| Formula | Symmetry | System | Functional | Remark | V/N [Å^3/atom] | expt. |
|---|---|---|---|---|---|---|
| ZnSnO2 | P4mm | - | DFT-LDA | - | 14.4 | - |
| 2H-molybdenum(IV) telluride | - | -0.75% biaxial strain parallel to (0001) | rev-vdW-DF2 | - | 25.1 | unstrained MoTe2 (P63/mmc): volume = 24.96 Å³/atom (diffraction) |
| InAuO | Cmme | - | GGA-PBE | - | 21.6 | - |
| B1 indium mononitride | - | starting from the halite prototype | DFT-LDA | - | 12.4 | InN (P63mc): volume = 15.39 Å³/atom (diffraction) |
| Mo2S2SeTe | P3m1 | +3% biaxial strain parallel to (0001) | PBE+D3(BJ) | - | 20.3 | - |
| W2CoSi | F-43m | - | RPBE | - | 14.2 | - |
| Ti2ZrMoSi4 | Pm | - | PET-OMAD-S (machine-learned potential) | - | 15.0 | - |
| Y2CoGa8 | P4/mmm | +2.4% biaxial strain in the (110) plane | r2SCAN+SOC | - | 18.4 | - |
| Co3Ni2Si10 | Immm | - | GFN1-xTB (tight binding) | - | 14.1 | - |
| SnSi3CGe3 | Cm | +1.5% biaxial strain parallel to (001) | PET-MAD-S 1.6 (machine-learned potential) | - | 20.0 | - |
| Na2SiO3 | Cmc21 | - | PBEsol+D3 | - | 12.7 | volume = 12.58 Å³/atom (diffraction) |
| ordered Hf0.25Ti0.75 | Imm2 | -1.2% [100] uniaxial strain | PET-MAD-S 1.6 (machine-learned potential) | - | 18.7 | - |
| Sr2HfRuO6 | I4/m | - | DFT-LDA | - | 12.4 | - |
| TiRh | R-3m | - | revPBE | - | 15.7 | TiRh (P4/mmm): volume = 14.95 Å³/atom (diffraction) |
| β-NaFeO2-type zinc germanium dinitride | - | +1% biaxial strain parallel to (001) | MACE-MPA-0 (machine-learned potential) | - | 12.0 | unstrained ZnGeN2 (Pna21): volume = 11.40 Å³/atom (diffraction) |
| NbZrSi2O8 | P-4m2 | - | GGA-PBEsol | - | 9.9 | - |
| YMn2O4 | C2/c | -1% biaxial strain parallel to (001) | GGA-PBE | not the ground state | 13.0 | - |
| VNbO4 | Pc | - | PET-OMat-S (machine-learned potential) | - | 11.7 | - |
| Pt3PdGe2Si2 | Pm | - | PET-OMat-S (machine-learned potential) | - | 16.1 | - |
| NbMoO5 | Amm2 | -0.5% [001] uniaxial strain | SevenNet-0 (machine-learned potential) | - | 14.2 | - |
| Ti5C2N3 | I4/mmm | - | GGA-PBEsol | - | 9.5 | - |
| ZrWMo2S8 | Pmm2 | -2% [100] uniaxial strain | optB88-vdW | - | 19.1 | - |
| ordered Ge0.25Si0.75 | Cm | - | MACE-MPA-0 (machine-learned potential) | - | 22.5 | - |
| Mg2Hg2STe3 | Pmm2 | - | GGA-PBEsol | - | 31.2 | - |
| Ti2Nb2Co5Ni | P4/mmm | +1.5% [110] uniaxial strain | GGA-PBE | - | 13.3 | - |
| NbO2 (niobium(IV) oxide) | I4_1/a | +1.5% biaxial strain parallel to (001) | MACE-MPA-0 (machine-learned potential) | - | 12.4 | - |
| Mg2SnSiN4 | I-4 | +1.5% biaxial strain parallel to (100) | MACE-MPA-0+D3(BJ) (machine-learned potential) | - | 12.4 | - |
| TiIrSi4 | R-3m | - | PET-OMat-S (machine-learned potential) | - | 15.9 | - |
| ZnAl2S4 (zinc aluminum sulfide) | Fd-3m | - | SevenNet-0 (machine-learned potential) | - | 18.4 | volume = 17.88 Å³/atom (diffraction) |
| ZrS2 (zirconium disulphide) | Fm-3m | - | GGA-PBEsol | - | 19.7 | - |
| AuScO2 | P6_3/mmc | +3% biaxial strain parallel to (0001) | PET-OMat-S (machine-learned potential) | - | 14.8 | - |
| beta-Mn2V2O7 | C2/m | - | GGA-PBE | - | 12.7 | volume = 12.85 Å³/atom (diffraction) |